First-principles data

| crystal | space group | method | computed band gap [eV] | experimental value |
|---|---|---|---|---|
| Sr3Au2O6 | P1, No. 1 | HSE06 | 2.71 | - |
| ZrW2O8 | P-3m1 | HSE06 | 5.03 | ZrW2O8 (P213): optical gap = 4.0 eV (at an unstated temperature) |
| KNaLi12S7 | P4/nmm, No. 129 | HSE06 | 4.29 | - |
| potassium dicyanamide | Cmcm, No. 63 | HSE06+D3 | 4.32 | - |
| Y2CBr2 | R-3m, No. 166 | HSE06 | 1.58 | - |
| NaNbSi2O7·3H2O | Cc, No. 9 | HSE06 | 5.43 | - |
| HgZnI4 | I-4, No. 82 | vdW-DF-cx | 1.66 | - |
| cesium metaphosphate | P21/c, No. 14 | r²SCAN+rVV10 | 6.14 | - |